Calculations on tetragonal Mg5SeS4 (I4/mmm) with HSE06 yield a lattice thermal conductivity in its best direction at 300 K by the Boltzmann equation in HSE06 of 7.88 W/(m K) and a rise in the lattice thermal conductivity in HSE06 at 300 K with one isotope of each element of 1.99 %.
With r²SCAN+rVV10, we obtain for orthorhombic AgHg2GaS4 (Pmn2_1) a net magnetic moment of 0.0 μB/atom.
Calculations on tetragonal Mg2RhAl4Ge2 (I4/mmm) with r2SCAN yield a formation energy of -0.4 eV/atom.
Calculations on the (132) orthorhombic TiTa6Mo5 surface (Cmmm) with r²SCAN+rVV10 yield a work function of 4.8 eV.
Calculations on trigonal Bi3Te2Se (P-3m1) with r2SCAN yield a volume of 35 Å³/atom.
With HSE06, we obtain for TlFe2Cl6 (C2/c) a computed least direct gap of 1.44 eV.
With r2SCAN, we obtain for the (101) surface of Al2GeTe (I-42d) (remark: may be polar) a surface energy of 0.8 J/m2.
Calculations on monoclinic TiTa5C4 (C2/m) with the Boltzmann equation for a metal (on r²SCAN's electron-phonon coupling, with PBEsol's spin-orbit correction) yield a mean free path of electrons at 300 K in r2SCAN, with any correction for spin-orbit coupling of 6.9 nm, a phonon-limited resistivity at 300 K in r2SCAN, with any correction for spin-orbit coupling of 36.20 μΩ cm, a resistivity at 300 K of a square wire 8 nm wide in r2SCAN, with any correction for spin-orbit coupling of 42.3 μΩ cm, a Drude lifetime of the electrons at 300 K in r2SCAN, with any correction for spin-orbit coupling of 14.9 fs, a ratio of the highest to the lowest resistivity by direction in r2SCAN, with any correction for spin-orbit coupling of 3.38 and a phonon-limited resistivity at 300 K along the best direction in r2SCAN, with any correction for spin-orbit coupling of 24.69 μΩ cm.
With r2SCAN, we obtain for YFeSbO6 (C2) a formation energy of -2.2 eV/atom.
With an independent-particle absorption spectrum (r²SCAN, shifted to G0W0's gap), we obtain for Mg5Te4S (I-4m2) (gap: G0W0, wavelength: 589, thickness: 500) a computed height of the onset of absorption above the band gap of 0.05 eV, a refractive index at 589 nm of 2.20 and a birefringence at 589 nm of 0.024.
With r2SCAN, we obtain for orthorhombic SrSi6N8 (Imm2) a net magnetic moment of 0.0 μB/atom.
Calculations on SnV3O9 (Cc) with Boltzmann equation in the hybrid HSE06 (remark: without scattering by spins) yield a ratio of the best direction's lattice thermal conductivity to the worst's at 300 K by the Boltzmann equation in HSE06 of 1.22, a lattice thermal conductivity in its worst direction at 300 K by the Boltzmann equation in HSE06 of 1.15 W/(m K) and a mean lattice thermal conductivity in HSE06 at 300 K of 1.2 W/(m K).
Calculations on rhombohedral Ba3Sc4O9 (R-3m) with r²SCAN with the gap of HSE06, with independent particles yield a highest principal long-wave refractive index of 2.05 and an energy of the single oscillator that stands for its dispersion of 9.1 eV.
With r2SCAN, we obtain for the (210) cubic hafnium oxysulfide surface (P2_13) a surface energy of 1.1 J/m2.
Calculations on ScTi3N4 (R-3m) with PBEsol yield a bulk modulus of 278 GPa.
With r2SCAN, we obtain for orthorhombic ScPdGa (Pnma) a formation energy of -0.9 eV/atom.
With r2SCAN, we obtain for the (114) orthorhombic Sr3Ga8 surface (Immm) a work function of 3.6 eV.
Calculations on tetragonal Cu2MoSe4 (I-42m) with an optimally tuned hybrid with spin-orbit coupling yield a computed band gap of 1.6 eV.
Experimentally, Cu2HgGeS4 (I-42m) has a volume of 19.84 Å³/atom (diffraction). Calculations on stannite Cu2HgGeS4 (I-42m) with r2SCAN yield a volume of 20 Å³/atom.
Calculations on tetragonal SrNi2As2 (I4/mmm) with r2SCAN yield a highest vibration at Γ, without the longitudinal shift of 240 cm⁻¹, a lowest optical vibration of 17 cm⁻¹ and a frequency of Sr in step with its own copies of 104.3 cm⁻¹.
Calculations on AcBN2 (P-1) with r2SCAN yield a net magnetic moment of 0.0 μB/atom.
With r2SCAN, we obtain for the (100) tetragonal Ba4Zr3TiO12 surface (P4/mmm) a surface energy of 1.1 J/m2.
Calculations on the (021) orthorhombic CsAgThS3 surface (Cmcm) with r²SCAN+rVV10 yield a surface energy of 0.6 J/m2.
With r²SCAN+rVV10, we obtain for cubic BaSrHfSnO6 (F-43m) a volume of 14 Å³/atom.